Computed values

ZrAuCu4 (No. 191)
functional: DFT-PBEsol
lowest zone-center optical phonon frequency (negative if imaginary): 61.08 cm-1

AlBN2 (No. 115), -1.5% [100] uniaxial strain
functional: DD-RSH-CAM
theoretical E_g^dir: 5.300 eV

Zr4Sc2C3 (No. 12)
functional: PET-MAD-S 1.6 (machine-learned potential)
lowest zone-center optical phonon frequency (negative if imaginary): 151.5 cm-1

Nb3B4 (No. 71)
functional: SevenNet-l3i5 (machine-learned potential)
mean atomic volume: 10.6 A^3/atom
experimental value: volume = 10.97 Å³/atom (diffraction)

Cu2PS4 (No. 121), +2.4% biaxial (001) strain at constant perpendicular cell length
functional: DFT-HSE06
remark: doubtful: it relaxed to a cell whose proportions differ from the given one's by over 8%
average DOS within approximately ±0.2 eV of the Fermi level: 0.570 states/eV per atom
E_strained − E_unstrained: 6.845 meV atom⁻¹
mean in-plane stress (negative in compression): 2.217 GPa

tin(II) sulfide (No. 62), -1.2% [001] uniaxial strain
functional: CHGNet 0.3.0 (machine-learned potential)
remark: doubtful: it relaxed to a cell whose proportions differ from the given one's by over 8%
mean atomic volume: 25.7 A^3/atom
experimental value: unstrained SnS (Pnma): volume = 24.31 Å³/atom (diffraction)

CsTlCuAgBr3Cl (No. 1)
functional: PET-MAD-S 1.6 (machine-learned potential)
ΔH_f: -1.06 eV atom⁻¹

MoCu2Ni (No. 123)
functional: WC
average DOS within approximately ±0.2 eV of the Fermi level: 1.497 states/eV per atom
avg. Fermi velocity v_F: 2.448 10⁵ m/s

A15 V3Pt (Pm-3n), +2.4% biaxial strain in the (001) plane
functional: CHGNet 0.3.0 (machine-learned potential)
remark: without LO-TO splitting
highest optical phonon frequency at Γ: 181 cm-1

SiGe3S8 (No. 1)
functional: r²SCAN+D3(BJ)
orientationally averaged effective hole mass (harmonic average): 1.456 mₑ
highest Γ-point phonon frequency of the simulation cell: 557.4 cm-1
energy relative to the composition-weighted average of SiS2 and GeS2 in their P21/c forms: 0.796 meV atom⁻¹

GePb3SiC4Sn (No. 1)
functional: DFT-PBEsol
mean atomic volume: 17.9 A^3/atom

Ba2IrO4 (No. 139), -0.5% [110] uniaxial strain
functional: DFT-r2SCAN
mean atomic volume: 15.3 A^3/atom

Cs2TaOBrCl4 (No. 107)
functional: WC
ΔH_f: -2.18 eV atom⁻¹

CaNi3ZnAl (No. 10)
functional: vdW-DF
ΔH_f: -0.43 eV atom⁻¹

In4SnO8 (C2/m), -2.4% uniaxial strain along [001], other dimensions held
functional: DFT-r2SCAN
static dielectric constant ε_0: 10.2

In3GaTe4I4 (No. 1)
functional: rVV10
compression modulus: 18 GPa

Rh2CuAl2 (No. 156)
functional: DFT-r2SCAN
ρ × λ parallel to the c axis: 21.38 10⁻¹⁶ Ω m²

BC8 silicon, ε = +3% along [001], all other strain components zero
functional: TPSS
E_strained − E_unstrained: 9.220 meV atom⁻¹
uniaxial stress (+ tensile, − compressive): 5.347 GPa

NaGaAs (C2/m), at 6 GPa
functional: DFT-HSE06
unit-cell parameter a: 9.545 Å
unit-cell parameter b: 3.860 Å
c: 6.830 Å
D_calc: 4.505 g cm⁻³
mean nearest-neighbour distance: 2.576 Å
shortest Na–X distance (X in the first shell): 2.800 Å

K2CdF6 (No. 225), lattice parameters set to Rb2CdF6 values
functional: DFT-r2SCAN
lowest zone-center optical phonon frequency (negative if imaginary): -40.27 cm-1

AlS (R-3m)
functional: PET-OMAD-S+D3(BJ) (machine-learned potential)
remark: without LO-TO splitting
highest optical phonon frequency at Γ: 498 cm-1

MgHgSe2 (No. 123)
functional: WC
average DOS within approximately ±0.4 eV of the Fermi level: 0.243 states/eV per atom

La2O3 (R-3c)
functional: DFT-HSE06
theoretical bandgap energy: 5.19 eV
experimental value: La2O3 (P-3m1): band gap = 5.4 eV (single crystal, optical absorption edge)

Ti2Os (No. 164)
functional: DFT-PBEsol
average DOS within approximately ±0.2 eV of the Fermi level: 0.963 states/eV per atom
DOS spin polarization near E_F: -0.08 %
Voigt–Reuss–Hill shear modulus: 76.97 GPa
Hill-averaged Young's modulus: 205.0 GPa
C11: 304.7 GPa
C12: 159.5 GPa